Within GGA-PBE, cubic ZnSO4 (F-43m, no. 216) (at a pressure of 4.5 GPa) is found to have an atomic volume of 19 Å³/atom. In experiments on ZnSO4 (Pnma) at ambient pressure, the volume is 11.55 Å³/atom (diffraction).
Within PET-OMat-S (machine-learned potential), orthorhombic ordered Sn0.375Si0.625 (Cmm2, no. 35) is found to have an atomic volume of 26 Å³/atom.
Within GGA-PBE, CsScNb2O7 (P4/mmm) is found to have an atomic volume of 15 Å³/atom.
cubic ScN was studied in MS2, where its atomic volume equals 11 Å³/atom. Experimentally, it has a volume of 10.94 Å³/atom (diffraction).
Within GGA-PBEsol, WMo3N4 (Fmm2) is found to have an atomic volume of 10 Å³/atom.
hexagonal Y2NiCoO6 (P-6m2, no. 187) was studied in MACE-MPA-0 (machine-learned potential) (remark: not the ground state), where its atomic volume equals 13 Å³/atom.
Within r²SCAN, monoclinic LaCu2InO4 (C2/m, no. 12) is found to have an atomic volume of 16 Å³/atom.
trigonal ordered Ge0.25Si0.75 (P3m1, no. 156) was studied in Tersoff (force field), where its atomic volume equals 21 Å³/atom.